CaSnO3 in R-3, +2% biaxial strain in the (0001) plane / DFT-r2SCAN / static dielectric constant ε<sub>0</sub>: 10.8 [measured: unstrained CaSnO3 (perovskite, Pnma): static permittivity 14 (ceramic, 293 K, at 1 MHz)]
K<sub>3</sub>Ta<sub>2</sub>AsO<sub>9</sub> in P-3m1, no. 164 / DFT-r2SCAN / static dielectric constant ε<sub>0</sub>: 45.7
Ba<sub>4</sub>Te<sub>3</sub>Se in Pm-3m, no. 221 / DFT-r2SCAN / static dielectric constant ε<sub>0</sub>: 14.0
CaPb<sub>4</sub>Se<sub>3</sub>S<sub>2</sub> in Cm, no. 8 / DFT-PBEsol (remark: doubtful) / static dielectric constant ε<sub>0</sub>: 72.9
TlHBr in Immm, no. 71 / GAM / static dielectric constant ε<sub>0</sub>: 12.0
AgLa<sub>2</sub>C<sub>3</sub>O<sub>9</sub>F in P-6m2, no. 187 / DFT-PBEsol / static dielectric constant ε<sub>0</sub>: 11.7
MgZn<sub>3</sub>O<sub>2</sub>S<sub>2</sub> in C2, no. 5 / DFT-PBEsol / static dielectric constant ε<sub>0</sub>: 9.6
BaSi<sub>6</sub>N<sub>8</sub>O in Imm2, no. 44, -2.4% biaxial strain in the (001) plane / DFT-PBEsol / static dielectric constant ε<sub>0</sub>: 12.8
LaC<sub>3</sub>O<sub>6</sub>H<sub>3</sub> in R3m, no. 160, on the lattice of LuC3O6H3 / DFT-PBEsol / static dielectric constant ε<sub>0</sub>: 8.4
CaGaAlSe2S2 in P21 / DFT-r2SCAN / static dielectric constant ε<sub>0</sub>: 9.4
magnesium titanate in C2/m, no. 12 / DFT-PBEsol / static dielectric constant ε<sub>0</sub>: 10.0 [measured: MgTiO3 (R-3): static permittivity 16]
PbCaS<sub>2</sub> in R-3m, no. 166 / DFT-PBEsol / static dielectric constant ε<sub>0</sub>: 26.6
fergusonite LaNbO4 in C2/c / DFT-PBEsol / static dielectric constant ε<sub>0</sub>: 23.8 [measured: static permittivity 19.3 (powder, microwave dielectric measurement)]
potassium indium tungstate in P-3m1, no. 164 / DFT-r2SCAN / static dielectric constant ε<sub>0</sub>: 6.2
silver bismuth tungstate in I-4, no. 82 / DFT-PBEsol / static dielectric constant ε<sub>0</sub>: 28.3
3C-aluminum nitride, -1% uniaxial strain along [110] / DFT-PBEsol / static dielectric constant ε<sub>0</sub>: 8.5 [measured: AlN (F-43m): static permittivity 8.07 (film, from the ellipsometric dielectric function)]
Cs2PbCl2At2 in I4/mmm, at 1.5 GPa / DFT-PBEsol / static dielectric constant ε<sub>0</sub>: 9.6
BaCa2S3 in P-3m1 / DFT-PBEsol / static dielectric constant ε<sub>0</sub>: 13.1
Ba2CaSe3 in P-3m1 / DFT-PBEsol / static dielectric constant ε<sub>0</sub>: 13.5
Cd<sub>2</sub>Si<sub>2</sub>P<sub>3</sub>Sb in C2, no. 5 / DFT-PBEsol (remark: doubtful) / static dielectric constant ε<sub>0</sub>: 15.2
Rb<sub>2</sub>GeSeTe in P2<sub>1</sub>/m, no. 11 / DFT-r2SCAN / static dielectric constant ε<sub>0</sub>: 9.3
Ba<sub>2</sub>ZnH<sub>6</sub> in P-3m1, no. 164 / DFT-PBEsol / static dielectric constant ε<sub>0</sub>: 15.6
LiCaCl<sub>3</sub> in R3c, no. 161 / DFT-r2SCAN / static dielectric constant ε<sub>0</sub>: 8.6
Cs2PdH4 in P42/mnm / DFT-r2SCAN / static dielectric constant ε<sub>0</sub>: 5.8
BaMgAsBr in P4/nmm / DFT-r2SCAN / static dielectric constant ε<sub>0</sub>: 16.6
K3H2F in Immm, at 1.5 GPa / DFT-r2SCAN / static dielectric constant ε<sub>0</sub>: 5.8
BeMg<sub>2</sub>Zn<sub>2</sub>Te<sub>5</sub> in R3m, no. 160, -2.4% uniaxial strain along [1-100] / DFT-r2SCAN / static dielectric constant ε<sub>0</sub>: 8.9
Rb3BiF6 in R3 / DFT-r2SCAN / static dielectric constant ε<sub>0</sub>: 6.1
rubidium tellurate in I-42m, no. 121 / DFT (LDA) / static dielectric constant ε<sub>0</sub>: 4.1
Mg<sub>2</sub>SeTe in I-42d, no. 122, -1.2% biaxial strain in the (001) plane / DFT-r2SCAN / static dielectric constant ε<sub>0</sub>: 7.1
K<sub>2</sub>ThSnS<sub>4</sub> in P2/m, no. 10 / DFT-PBEsol / static dielectric constant ε<sub>0</sub>: 22.0
CsGaPH in P3m1, no. 156 / DFT-r2SCAN / static dielectric constant ε<sub>0</sub>: 10.3